Calculated properties

* LiCuAlGaSe4 [I-4]: PBEsol+D3 polycrystalline longitudinal elastic wave velocity vl 4.348 km s⁻¹, S-wave velocity of the polycrystalline material 2.162 km s⁻¹, θD from the mean sound velocity 259.2 K
* Mg3ZnSn2O8 [Imm2], neutral point defect v_Mg (6-fold site), 28-atom cell: DFT (r2SCAN) average outward breathing displacement of the defect's nearest neighbours 0.197 Å, maximum host-atom displacement 0.300 Å
* (001) Ta2Mn surface [I4/mmm], 4.8 Å film: DFT (r2SCAN) magnetic moment 0.27 μ_B/atom
* YPtSi2 [P21/m]: r2SCAN+SOC DOS near EF (about ±0.4 eV) 0.307 states/eV per atom
* Cd3ZnS3Se [Amm2], neutral point defect v_S (next to 3 Cd and 1 Zn), 32-atom cell, from the pure elements: TM (remark: doubtful: it includes the strain energy of another functional's geometry) formation energy E_f 2.22 eV
* RbHg2InTe4 [I222]: DFT (PBEsol) min. optical phonon freq. at Γ (imag. as negative) 20.22 cm-1
* (010) TlF3 surface [Pnma], 7.1 Å film: DFT (PBEsol) valence band maximum below the vacuum level 9.63 eV
* orthorhombic MgGeN2: DD-r2SCANH calculated energy band gap 4.86 eV [measured: MgGeN2 (Pna21): band gap 4.28 eV (film, optical transmittance)]
* Fe3RuCoNi2 [Amm2]: DFT (r2SCAN) calculated energy band gap 0.00 eV
* HfNi6Zn [P-6m2]: DFT (r2SCAN) S-wave velocity of the polycrystalline material 2.390 km s⁻¹, θD from the mean sound velocity 351.0 K
* (10-10) Mg3Ru2PtSn3 surface [P-62m], 12.9 Å film: DFT (PBEsol) work function 4.07 eV
* PdBiS [P213], point defect Br_S, 1 in 8: DFT (PBEsol) substitutional energy 0.24 eV
* PoSbBr [P3m1], free-standing 2D crystal, 1 layer: HISS+SOC calculated energy band gap 1.12 eV
* (110) Mg2STe surface [I-42d], 8.6 Å film: HISS electron affinity χ 2.86 eV
* Sn3S2Se4 [C2/m], free-standing 2D crystal, 1 layer: SevenNet-0+D3(BJ) (machine-learned potential) cleavage energy 0.31 J m⁻²
* Hf3Nb3SnSi [R-3]: MACE-MPA-0 (machine-learned potential) K0 136 GPa
* HgGa2Se3Te [P1], point defect Ag_Hg, 1 in 5: r2SCAN+D3(BJ)-ATM (remark: doubtful: the moment doesn't fit the electron count, so bands are partly filled on this k-mesh) net spin magnetization integrated over the cell 0.892 μB, maximum local spin moment 0.201 μB
* Hf2Ni9As [P4/mmm], Nb substituting for Hf, 1 in 8: PET-OMat-S (machine-learned potential) substitutional energy 1.23 eV
* Ga8P2As5Sb [Pm], Zn substituting for Ga (site 5 of 8), 1 in 16: WC (remark: doubtful: it includes the strain energy of another functional's geometry) substitutional energy 0.46 eV
* LaPtGe3 [I4mm]: DFT (PBEsol) calculated energy band gap 0.00 eV
* V4MoPt5 [P4/mmm]: MACE-MPA-0 (machine-learned potential) V/N 14.5 A^3/atom
* V3Ru2Fe2 [R-3m]: r2SCAN+rVV10 (remark: doubtful) ΔHf -0.18 eV atom⁻¹
* Mg2Cd2TeS3 [Cm]: SOGGA (remark: doubtful) directionally averaged hole effective mass (harmonic mean) 0.401 m0
* Sc3PTe [P21/m]: DFT (PBEsol) min. optical phonon freq. at Γ (imag. as negative) 80.61 cm-1